MgCdSi₂As₄ (I4̄, No. 82), -2.4% uniaxial strain parallel to [110] | DFT (r2SCAN) | V/N 23.4 Å³/atom
tetragonal PdO (P4₂/mmc, No. 131), +2% uniaxial strain parallel to [001] | optB86b-vdW | V/N 12.6 Å³/atom; vs experimental value: unstrained PdO (P42/mmc): volume 12.23 Å³/atom (diffraction)
AlB₃As₂P₂ (Fmm2, No. 42) | DFT (PBEsol) | V/N 14.6 Å³/atom
NiAu (P4/nmm, No. 129), at 6 GPa | PET-OMat-S (machine-learned potential) | V/N 13.8 Å³/atom
TaNbPt₂Pd₈ (C2/m, No. 12), +3% uniaxial strain parallel to [100] | hybrid DFT (HSE06) | V/N 15.3 Å³/atom
SrPdBr₆ (R3̄, No. 148) | N12 | V/N 30.4 Å³/atom
hexagonal VB₂ | hybrid DFT (HSE06) | V/N 7.6 Å³/atom; vs experimental value: volume 7.82 Å³/atom (diffraction)
Pd2Tl3 (P-3m1) | hybrid DFT (HSE06) | V/N 22.2 Å³/atom
TaPt₂Se₂S₃Te (Cm, No. 8) | r2SCAN+D3(BJ)-ATM | V/N 21.6 Å³/atom
PtAu3 (C2/m) | EAM (force field) | V/N 17.4 Å³/atom
La₂AsTe (R3̄m, No. 166), biaxially strained by +0.5% in the (112̄0) plane | DFT (r2SCAN) | V/N 32.2 Å³/atom
ordered BaI₁.₅Br₀.₅ (P4̄m2, No. 115) | rVV10 | V/N 45.1 Å³/atom
Ta₂VCo₂Mo (C2/m, No. 12) | r2SCAN+rVV10 | V/N 14.0 Å³/atom
Na₃TeF (Pm3̄m, No. 221), +3.6% uniaxial strain parallel to [111] | PET-OMAD-S (machine-learned potential) | V/N 20.9 Å³/atom
MgScZnSn (F4̄3m, No. 216) | HISS | V/N 20.5 Å³/atom
ReB₂ (R3̄m, No. 166) | hybrid DFT (HSE06) | V/N 8.8 Å³/atom; vs experimental value: ReB2 (P63/mmc): volume 9.08 Å³/atom (diffraction)
MoCdInF₆ (P312, No. 149) | DFT (r2SCAN) | V/N 18.2 Å³/atom
F (C2/m, No. 12), at 4.5 GPa | optB86b-vdW | V/N 11.1 Å³/atom
IrAg₅ (Cmmm, No. 65) | hybrid DFT (HSE06) | V/N 16.9 Å³/atom
Sr₄As₂ClBr (P2/m, No. 10), biaxially strained by +2% in the (100) plane | DFT (r2SCAN) | V/N 33.0 Å³/atom
YPt₃Ga₄ (P4/mmm, No. 123) | hybrid DFT (HSE06) | V/N 18.2 Å³/atom
low-pressure Mg₃BN₃ | WC | V/N 12.6 Å³/atom; vs experimental value: volume 12.46 Å³/atom (diffraction)
Al4P3As (P3m1) | PBEsol+D3(BJ) | V/N 20.5 Å³/atom
Sr₂Cu (I4/mmm, No. 139) | rMS-RPBEl | V/N 37.0 Å³/atom